formula & symmetry & case & method & remark & highest zone-center phonon frequency [cm-1] & lab value \\
\hline
Ca$_{2}$CdO$_{3}$ & P-3m1, trigonal & - & PBEsol & without LO-TO splitting & 490 & - \\
In3Ga2Al2P7 & I-4m2 & on the lattice of In3Ga2Al2As7 & PET-OMAD-S (machine-learned potential) & without LO-TO splitting & 391 & - \\
CaGe3S4 & Pm & +2.4% biaxial strain in the (010) plane, other dimensions held & rVV10 & without LO-TO splitting & 259 & - \\
Cs$_{2}$H$_{4}$Mg & I4/mmm, tetragonal & - & LDA & without LO-TO splitting & 1073 & - \\
Hf$_{2}$PdRu & Fm-3m, cubic & - & r²SCAN & without LO-TO splitting & 156 & - \\
L12 Au$_{3}$Pt & Pm-3m, cubic & - & HSE06 & without LO-TO splitting & 154 & - \\
Al$_{2}$BiLaO$_{6}$ & Imm2, orthorhombic & - & HSE06 & without LO-TO splitting & 772 & - \\
PdSn & Cmcm, orthorhombic & - & LDA & without LO-TO splitting & 188 & - \\
Ge$_{8}$Si$_{3}$Sn & P3m1, trigonal & - & PBEsol & without LO-TO splitting & 383 & - \\
RuIr5 & Cmmm & +3% biaxial strain in the (001) plane & r²SCAN & without LO-TO splitting & 194 & - \\
MgS & P4$_{2}$/mnm, tetragonal & -2% (110) biaxial strain & PBEsol & without LO-TO splitting & 382 & unstrained MgS (Fm-3m): highest zone-centre phonon = 240 cm⁻¹ (infrared spectroscopy) \\
Bi$_{3}$Ge$_{2}$Mg$_{2}$P & C2, monoclinic & shear strain of +6.75% between the [001] and [010] directions & SOGGA & doubtful: differences from other cells or methods may come from unequal k-meshes, smearings or other settings; without LO-TO splitting & 346 & - \\
MnNiTaTi & F-43m, cubic & +1% (001) biaxial strain & HSE06 & without LO-TO splitting & 268 & - \\
K2NiF4-type Ca$_{2}$O$_{4}$Si & - & - & AM05 & without LO-TO splitting & 738 & - \\
SrRuZn & P-6m2 & - & PET-OMat-S (machine-learned potential) & without LO-TO splitting & 227 & - \\
Ta3ZrC4 & P-6m2 & - & PBEsol & without LO-TO splitting & 736 & - \\
ordered BaTeSe0.5S0.5 & #1 & - & HSE06 & without LO-TO splitting & 312 & - \\
Ge$_{3}$Pb & R-3m, rhombohedral & - & PBEsol & without LO-TO splitting & 256 & - \\
GeC & P-6m2 & - & CHGNet 0.3.0 (machine-learned potential) & without LO-TO splitting & 863 & - \\
MoRuNiAl & F-43m & on the lattice of TiRuNiAl & HSE06 & doubtful; without LO-TO splitting & 329 & - \\
RuTa$_{5}$ & C2/m, monoclinic & [010] axis strained uniaxially by -3% & r²SCAN & without LO-TO splitting & 204 & - \\
Ge$_{5}$S$_{2}$SnTe$_{4}$ & Cm, monoclinic & uniaxially strained by +2% along [100], zero transverse strain & r²SCAN & without LO-TO splitting & 226 & - \\
GaOPSe$_{2}$Te & P1, triclinic & - & HSE06 & without LO-TO splitting & 979 & - \\
SnTi$_{3}$ & Pm-3m, cubic & - & r²SCAN & without LO-TO splitting & 249 & - \\